[r²SCAN] CaGa2Te4 (space group I-4): volume per atom = 34.3 Å^3/atom
[r²SCAN] Ti9N11 (space group P4/mmm): volume per atom = 9.9 Å^3/atom
[r²SCAN] Sr4CuO6 (space group C2/c): volume per atom = 14.5 Å^3/atom
[r²SCAN+rVV10] Ba3LaSb2 (space group Immm): volume per atom = 40.4 Å^3/atom
[r²SCAN+rVV10] Cs2Sc6GeTe8 (space group P-31m): volume per atom = 32.8 Å^3/atom
[r²SCAN] HoBeSi (space group P-6m2): volume per atom = 17.2 Å^3/atom
[r²SCAN] ZrPt5Al (space group P4/mmm): volume per atom = 16.2 Å^3/atom
[r²SCAN] Y3AgF10 (space group Fm-3m): volume per atom = 13.5 Å^3/atom
[r²SCAN+rVV10] chalcopyrite CuInSe2 (space group I-42d): volume per atom = 24.2 Å^3/atom [lab value: volume 24.26 Å³/atom (diffraction)]
[HSE06+D3] BeSe (space group R3m): volume per atom = 16.4 Å^3/atom
[r²SCAN+rVV10] RbKNaBiTe3 (space group P2_13): volume per atom = 37.6 Å^3/atom
[GGA-PBEsol] Ac6N5F (space group C2/m): volume per atom = 20.3 Å^3/atom
[r²SCAN] NbRh4Ga3 (space group C2/m): volume per atom = 14.3 Å^3/atom
[r²SCAN] YBiO3 (space group Ibca), spin polarization neglected: volume per atom = 16.0 Å^3/atom
[HSE] KCuZrS3 (space group Cmcm): volume per atom = 21.8 Å^3/atom
[HSE] SrCo2F6 (space group P-31m): volume per atom = 14.5 Å^3/atom